Re₂O₄Cl₅ [P1]
functional: r2SCAN+rVV10
gap slope with pressure: -36.2 meV/GPa
calculated gap slope with log volume: 0.46 eV
calculated least direct gap slope with log volume: 0.69 eV
log moment slope with log volume: 0.02
hydrostatic bulk modulus: 12.6 GPa

gadolinium fluorosulfide (GdSF) [P4/nmm]
functional: DFT-r2SCAN
gap slope with pressure: -23.1 meV/GPa
calculated gap slope with log volume: 2.57 eV
calculated least direct gap slope with log volume: 2.57 eV
log moment slope with log volume: 0.01
hydrostatic bulk modulus: 111 GPa

Ba₂Cu₂Cd₂S₅ [C2/m]
functional: DFT-r2SCAN
gap slope with pressure: 78.0 meV/GPa
calculated gap slope with log volume: -3.74 eV
calculated least direct gap slope with log volume: -3.74 eV
hydrostatic bulk modulus: 47.9 GPa

C₄H₂CoN₂O₅S [P2₁]
functional: r2SCAN+rVV10
gap slope with pressure: -30.9 meV/GPa
calculated gap slope with log volume: 0.93 eV
calculated least direct gap slope with log volume: 0.82 eV
log moment slope with log volume: -0.03
hydrostatic bulk modulus: 30.2 GPa

InAsSe₃ [Cmc2₁]
functional: r2SCAN+rVV10
gap slope with pressure: -43.9 meV/GPa
calculated gap slope with log volume: 1.39 eV
calculated least direct gap slope with log volume: 2.26 eV
hydrostatic bulk modulus: 31.6 GPa

stannite-type Ag₂FeSnS₄
functional: DFT-r2SCAN
gap slope with pressure: 31.3 meV/GPa
calculated gap slope with log volume: -1.92 eV
calculated least direct gap slope with log volume: -0.62 eV
log moment slope with log volume: 0.15
hydrostatic bulk modulus: 61.2 GPa

MgMnN2 [R-3m]
functional: DFT-r2SCAN
gap slope with pressure: 4.8 meV/GPa
calculated gap slope with log volume: -1.04 eV
calculated least direct gap slope with log volume: -1.12 eV
log moment slope with log volume: 0.53
hydrostatic bulk modulus: 218 GPa

Si₂TeSe₃ [Cm]
functional: r2SCAN+rVV10
gap slope with pressure: -272 meV/GPa
calculated gap slope with log volume: 2.97 eV
calculated least direct gap slope with log volume: 1.82 eV
hydrostatic bulk modulus: 10.9 GPa

double perovskite NaSm₂IrO₆
functional: DFT-r2SCAN
remark: 4f levels left out; 4f moments left out
gap slope with pressure: -6.4 meV/GPa
calculated gap slope with log volume: 0.82 eV
calculated least direct gap slope with log volume: 0.82 eV
log moment slope with log volume: 0.13
hydrostatic bulk modulus: 129 GPa

calcium magnesium nitride (CaMg₂N₂) [P3̄m1]
functional: DFT-r2SCAN
gap slope with pressure: 59.9 meV/GPa
calculated gap slope with log volume: -6.60 eV
calculated least direct gap slope with log volume: -6.60 eV
hydrostatic bulk modulus: 110 GPa

silver trifluoride (AgF₃) [P6₁22]
functional: DFT-r2SCAN
gap slope with pressure: -94.4 meV/GPa
calculated gap slope with log volume: 3.37 eV
calculated least direct gap slope with log volume: 2.95 eV
hydrostatic bulk modulus: 35.7 GPa

KCeO₂ [R3̄m]
functional: r2SCAN+U
gap slope with pressure: -47.0 meV/GPa
calculated gap slope with log volume: 3.30 eV
calculated least direct gap slope with log volume: 3.30 eV
log moment slope with log volume: 0.09
hydrostatic bulk modulus: 70.3 GPa

Ti3TeO8 [P1]
functional: DFT-r2SCAN
gap slope with pressure: -15.4 meV/GPa
calculated gap slope with log volume: 0.12 eV
calculated least direct gap slope with log volume: -0.21 eV
hydrostatic bulk modulus: 7.5 GPa

tungstenite (tungsten disulfide) [P6₃/mmc]
functional: r2SCAN+rVV10
gap slope with pressure: -111 meV/GPa
calculated gap slope with log volume: 3.94 eV
calculated least direct gap slope with log volume: -0.53 eV
hydrostatic bulk modulus: 35.5 GPa
measured: bulk modulus = 61 GPa

CuZn(SeO3)2 [P21/c]
functional: DFT-r2SCAN
gap slope with pressure: -64.5 meV/GPa
calculated gap slope with log volume: 4.10 eV
calculated least direct gap slope with log volume: 4.11 eV
log moment slope with log volume: 0.09
hydrostatic bulk modulus: 63.6 GPa

InNbF₆ [Fm3̄m]
functional: DFT-r2SCAN
gap slope with pressure: -598 meV/GPa
calculated gap slope with log volume: 8.38 eV
calculated least direct gap slope with log volume: 8.38 eV
hydrostatic bulk modulus: 14.0 GPa

Ba₃MgRu₂O₉ [P6₃/mmc]
functional: DFT-r2SCAN
gap slope with pressure: -8.3 meV/GPa
calculated gap slope with log volume: 0.98 eV
calculated least direct gap slope with log volume: 0.98 eV
log moment slope with log volume: 0.25
hydrostatic bulk modulus: 118 GPa

Na₂HPO₃·5H₂O [Pmn2₁]
functional: r2SCAN+rVV10
gap slope with pressure: 178 meV/GPa
calculated gap slope with log volume: -5.71 eV
calculated least direct gap slope with log volume: -5.50 eV
hydrostatic bulk modulus: 32.2 GPa

GeV₂O₄F₂ [Pnma]
functional: r2SCAN+U
gap slope with pressure: -9.8 meV/GPa
calculated gap slope with log volume: 1.14 eV
calculated least direct gap slope with log volume: 1.14 eV
log moment slope with log volume: 0.12
hydrostatic bulk modulus: 116 GPa

K₂Fe(SO₄)F₃ [Pbcn]
functional: r2SCAN+U
gap slope with pressure: 1.4 meV/GPa
calculated gap slope with log volume: -0.05 eV
calculated least direct gap slope with log volume: -0.06 eV
log moment slope with log volume: 0.00
hydrostatic bulk modulus: 32.8 GPa

CuCr3O8 [C2/m]
functional: r2SCAN+U
gap slope with pressure: -9.2 meV/GPa
calculated gap slope with log volume: 0.51 eV
calculated least direct gap slope with log volume: 0.55 eV
log moment slope with log volume: -0.64
hydrostatic bulk modulus: 55.3 GPa

CuScSnTe₂Se [Cmcm]
functional: DFT-r2SCAN
gap slope with pressure: -23.6 meV/GPa
calculated gap slope with log volume: 1.25 eV
calculated least direct gap slope with log volume: 0.85 eV
hydrostatic bulk modulus: 53.0 GPa

Rb₄SnS₄ [P4̄3n]
functional: r2SCAN+rVV10
gap slope with pressure: 132 meV/GPa
calculated gap slope with log volume: -3.01 eV
calculated least direct gap slope with log volume: -3.01 eV
hydrostatic bulk modulus: 22.8 GPa

MnTiO3 [Pnma]
functional: r2SCAN+U
gap slope with pressure: -11.5 meV/GPa
calculated gap slope with log volume: 2.35 eV
calculated least direct gap slope with log volume: 1.97 eV
log moment slope with log volume: 0.11
hydrostatic bulk modulus: 205 GPa
measured: bulk modulus = 227 GPa (perovskite (GdFeO3 type), MnTiO3 III, 298 K, compressibility)

C₂₂H₁₂MnO₈ [P1̄]
functional: r2SCAN+rVV10
gap slope with pressure: -195 meV/GPa
calculated gap slope with log volume: 4.43 eV
calculated least direct gap slope with log volume: 4.31 eV
log moment slope with log volume: 0.00
hydrostatic bulk modulus: 22.8 GPa

TiSnO₃ [I4/m]
functional: r2SCAN+rVV10
gap slope with pressure: -94.6 meV/GPa
calculated gap slope with log volume: 5.60 eV
calculated least direct gap slope with log volume: 5.60 eV
hydrostatic bulk modulus: 59.2 GPa
measured: TiSnO3 (R-3): bulk modulus = 23 GPa (synchrotron powder diffraction in a diamond anvil cell to 19 GPa)

SrYCuS₃ [Cmcm]
functional: DFT-r2SCAN
gap slope with pressure: -12.9 meV/GPa
calculated gap slope with log volume: 0.77 eV
calculated least direct gap slope with log volume: -0.12 eV
hydrostatic bulk modulus: 59.2 GPa

Hg₃(AsO₄)Cl [P2₁3]
functional: DFT-r2SCAN
gap slope with pressure: 40.1 meV/GPa
calculated gap slope with log volume: -2.44 eV
calculated least direct gap slope with log volume: -2.64 eV
hydrostatic bulk modulus: 60.8 GPa

SrMgGe₂O₆ [C2/c]
functional: DFT-r2SCAN
gap slope with pressure: 49.6 meV/GPa
calculated gap slope with log volume: -5.26 eV
calculated least direct gap slope with log volume: -4.83 eV
hydrostatic bulk modulus: 106 GPa

Ba₆Bi₃P [P2₁/c]
functional: r2SCAN+rVV10
gap slope with pressure: 24.9 meV/GPa
calculated gap slope with log volume: -0.60 eV
calculated least direct gap slope with log volume: -0.48 eV
hydrostatic bulk modulus: 24.0 GPa

La₂OTe₂ [Ibam]
functional: r2SCAN+rVV10
gap slope with pressure: -50.3 meV/GPa
calculated gap slope with log volume: 3.17 eV
calculated least direct gap slope with log volume: 3.11 eV
hydrostatic bulk modulus: 63.1 GPa

Ba₂ScAlSe₅ [Cmc2₁]
functional: r2SCAN+rVV10
gap slope with pressure: -65.5 meV/GPa
calculated gap slope with log volume: 2.77 eV
calculated least direct gap slope with log volume: 2.20 eV
hydrostatic bulk modulus: 42.2 GPa